Calculated properties

ZrTiMo4N6 [P-3m1, trigonal]
functional: DFT (PBEsol)
V/N: 10.0 A^3/atom

B2 NiMn [Pm-3m], -4.5% uniaxial strain along [111]
functional: DFT-LDA
V/N: 11.1 A^3/atom
observed: unstrained NiMn (Pm-3m): volume 13.23 Å³/atom (diffraction)

TaNbO5 [Pm, monoclinic], +2% uniaxial strain along [001]
functional: DFT-LDA
V/N: 13.3 A^3/atom

B4NPAs2 [Pmm2]
functional: PBE+D3(BJ)
V/N: 14.8 A^3/atom

LiPtO6Cl [P312, trigonal]
functional: RPBE
V/N: 11.7 A^3/atom

Na4Au2CSe [Amm2, orthorhombic]
functional: PET-OMAD-S (machine-learned potential)
V/N: 20.1 A^3/atom

Se [P3121]
functional: PBE+D3(BJ)
V/N: 24.4 A^3/atom
observed: volume 27.26 Å³/atom (diffraction)

ZrNbO4 [P-4m2, tetragonal]
functional: optB88-vdW
remark: doubtful: the cell isn't fully relaxed
V/N: 11.1 A^3/atom

In2NP [P3m1, trigonal]
functional: DFT (r2SCAN)
V/N: 20.4 A^3/atom

rock-salt TiN [Fm-3m], -0.75% biaxial strain in the (001) plane
functional: DFT (PBEsol)
V/N: 9.2 A^3/atom
observed: unstrained TiN (Fm-3m): volume 9.51 Å³/atom (diffraction)

Co3NiSi8 [Cmmm, orthorhombic], -2% uniaxial strain along [010]
functional: DFT (r2SCAN)
V/N: 12.5 A^3/atom

RuW7 [Im-3m, cubic], -0.8% uniaxial strain along [111]
functional: GFN1-xTB (tight binding)
V/N: 16.8 A^3/atom